First-principles data

According to MACE-MPA-0+D3(BJ) (machine-learned potential), monoclinic SrC$_{2}$ (-3% strain applied along the [001] axis) has an atomic volume of 18.6 Å3/atom. Experimentally, unstrained SrC2 (C2/c) has a volume of 19.25 Å³/atom (diffraction). At the DFT-r2SCAN level, Ni$_{3}$TeO$_{6}$ [#146] shows a magnetic moment per atom of 0.20 μB/atom. According to DFT-PBE, WGeSi [#8] has an a of 12.75 Å, a b-axis length of 3.288 Å, a unit-cell edge length c of 8.074 Å, a ρ of 10.81 g/cc, a nearest-neighbor distance averaged over all atoms of 2.628 Å and a lattice angle β of the conventional cell of 129.3 deg. At the CHGNet 0.3.0 (machine-learned potential) level, GaAl3N4 [P-43m] (+5.4% shear strain between [001] and [110]) shows a strain-induced change in total energy of 10.42 meV per atom and a shear stress of 5.541 GPa. At the DFT-PBEsol level, ordered Sn$_{0.125}$Si$_{0.375}$Ge$_{0.5}$ [#160] shows an atomic volume of 23.5 Å3/atom. According to PBE+D3(BJ), ordered In$_{0.5}$Ga$_{0.5}$AlO$_{3}$ [#146] (-3.6% (0001) biaxial strain, out-of-plane dimension fixed) has a CBM effective mass of 0.35 m₀. At the MACE-MPA-0 (machine-learned potential) level, zinc-blende CdSe [F-43m] shows an atomic volume of 30.3 Å3/atom. In experiments on CdSe (P63mc), the volume is 28.05 Å³/atom (diffraction). According to Stillinger-Weber (force field), ordered HgSe$_{0.75}$S$_{0.25}$ [#215] has an atomic volume of 27.4 Å3/atom.